Simulation summary

[DFT-PBEsol] (11-20)-oriented BrI2Na3 surface [P-6m2], film thickness 6.5 Å: ionization potential = 5.9 eV
[DFT-r2SCAN] (100)-oriented AlAs2In2N surface [Imm2], film thickness 3.8 Å (remark: doubtful: it includes the strain energy of another functional's geometry): surface energy = 0.5 J/m2
[revPBE] AlCoInMn [Imma] (remark: doubtful: it includes the strain energy of another functional's geometry): formation energy = 0.0 eV/atom
[DFT-HSE06] CrF2 [P21/c], (010) surface, 4.6 Å film: electron affinity = 3.8 eV
[DFT (LDA)] MoN [P63/mmc], oxygen at the nitrogen position (ON), x_O = 6.25%: density of states within about 0.4 eV of the Fermi level = 0.480 states/eV per atom
[DFT-PBE] (110)-oriented Al3IrNiRh surface [P4mm], film thickness 6.3 Å: mean distance to the nearest neighbour = 2.525 Å, distance between the film's outermost nuclei = 4.460 Å, shortest distance between two atoms = 2.428 Å
[DFT-PBE] SnGeSiN4 [P21/m]: volume = 13 Å³/atom
[PET-OMAD-S+D3(BJ) (machine-learned potential)] rock-salt AgCl [Fm-3m]: volume = 19 Å³/atom [measured: volume 21.33 Å³/atom (diffraction)]